Simulation summary

compound & symmetry & system & expt. & theory & remark & V/N [A^3/atom] \\
\hline
Ba4GaTaO8 & C2/m & - & - & MACE-MPA-0 (machine-learned potential) & - & 16.4 \\
GaAlNP & Pmm2, #25 & -1% biaxial strain parallel to (001) & - & LDA & - & 14.7 \\
HfMoSi & Ima2, #46 & - & - & PET-OMAD-S (machine-learned potential) & - & 16.1 \\
Zn2As2O7 & C2/m, #12 & +2% biaxial strain parallel to (010) & unstrained Zn2As2O7 (C2/c): volume = 12.13 Å³/atom (240 K, diffraction) & PET-OMat-S (machine-learned potential) & - & 12.7 \\
TiHI & P6_3/mmc, #194 & - & - & PBE & doubtful & 24.8 \\
IrNi3Si4 & Pm, #6 & - & - & SevenNet-l3i5 (machine-learned potential) & - & 12.9 \\
NbMoS3Se & P3m1, #156 & - & - & rev-vdW-DF2 & - & 19.6 \\
Zn3As2 & Pn-3m, #224 & - & volume = 19.61 Å³/atom (diffraction) & LAK & doubtful: the cell may not be fully relaxed & 21.0 \\